ZrPtP2I2 (Pm) was studied in PBE+D3(BJ) (remark: doubtful: the gap is so narrow that the bands may be crossed or inverted), where its calculated E_g^dir equals 0.186 eV.

Within PBE+D3(BJ), CuAlO2 (P4/mmm) is found to have an average electron speed at the Fermi level of 1.790 10⁵ m/s.

Experiment gives ScCrO3 (Pnma) an ordered moment of 2.7 μB (for Cr, at 1.5 K, by neutron diffraction, on a powder). scandium chromite (ScCrO₃) (R3c, rhombohedral) (magnetic ordering: ferromagnetic) was studied in PBE, where its largest single-site spin moment (m_max) equals 2.786 μB.

Mg2CdHgTe4 (Cm) (-0.75% biaxial strain in the (001) plane) was studied in MACE-MPA-0 (machine-learned potential), where its cell volume per atom equals 36 Å³/atom.

Within PET-OMAD-S (machine-learned potential), LaY5O9 (Cm) (+1.6% biaxial strain in the (001) plane, other dimensions held) is found to have a strain energy per atom of 7.053 meV atom⁻¹ and a ⟨σ_∥⟩ (tension positive) of 4.798 GPa.

When BaTiO3 (Pm-3m) is measured, the Young's modulus is 120 GPa (cubic, ceramic, above Tc), the C11 is 214 GPa (cubic), the C12 is 140 GPa (cubic) and the C44 is 119 GPa (cubic). When BaTiO3 (tetragonal, P4mm) is measured, the shear modulus is 67 GPa (polycrystal, 293 K). Within PBEsol, cubic perovskite barium titanium oxide is found to have a modulus of rigidity (Hill average) of 116.4 GPa, a Hill-averaged Young's modulus of 287.2 GPa, an elastic modulus C11 of 319.1 GPa, an elastic modulus C12 of 110.1 GPa and an elastic modulus C44 of 125.1 GPa.

Within LDA, Pb3SnTi2O9 (Cm) (+0.5% uniaxial strain along [010]) (remark: doubtful: the cell may not be fully relaxed) is found to have a cell volume per atom of 12 Å³/atom.

ZrTiCu2 (Cm) was studied in MACE-MPA-0 (machine-learned potential), where its cell volume per atom equals 16 Å³/atom.